Calculated properties

Compound; Symmetry; System; Theory; Remark; Result; measured
L12 TiRh₃; -; biaxially strained by +3.6% in the (110) plane; GGA-PBEsol; -; "mean Fermi speed 3.721 10⁵ m/s; strain energy per atom 54.26 meV per atom; average in-plane normal stress (+ tensile, − compressive) 16.50 GPa"; -
TiMoRu2; P4/mmm; -1.6% biaxial strain in the (100) plane; AM05; -; mean Fermi speed 4.098 10⁵ m/s; -
hexagonal NbAu₂; P6/mmm, no. 191; biaxially strained by -4.5% in the (11-20) plane; rSCAN; doubtful; mean Fermi speed 5.826 10⁵ m/s; -
B2 TiAu; Pm-3m; -; GGA-PBEsol; -; "mean Fermi speed 2.729 10⁵ m/s; degree of spin polarisation around EF 27.41 %; maximum atom-resolved spin moment 0.609 μB"; TiAu (orthorhombic Pmma): ordered moment 0.15 μB (for Ti, neutron diffraction)
AuNiSn2; P3m1; on the lattice of AuNiIn2; GGA-PBEsol; doubtful; mean Fermi speed 5.987 10⁵ m/s; -
3R-NbS₂; -; +3% uniaxial deformation along [11-20], cell otherwise fixed; LDA; -; "mean Fermi speed 2.440 10⁵ m/s; strain energy per atom 9.565 meV per atom; applied uniaxial stress (σ > 0 for tension) 5.341 GPa"; -
CsCl-type ScAs; -; -; GGA-PBEsol; doubtful; mean Fermi speed 2.921 10⁵ m/s; -
TaAl; Pm-3m; -; optB88-vdW; doubtful; mean Fermi speed 4.592 10⁵ m/s; -
B11 TiAg; P4/nmm; +0.8% uniaxial strain along [110]; rev-vdW-DF2; doubtful; mean Fermi speed 3.435 10⁵ m/s; -
hexagonal AsS; P6₃mc, no. 186; -; r2SCAN+rVV10; -; mean Fermi speed 3.931 10⁵ m/s; -
tetragonal Sc₂ZrPd; P4/mmm, no. 123; biaxially strained by -1% in the (001) plane; LDA; -; mean Fermi speed 2.882 10⁵ m/s; -
hexagonal ZrV₂; P6/mmm, no. 191; -; r²SCAN; doubtful; mean Fermi speed 2.644 10⁵ m/s; -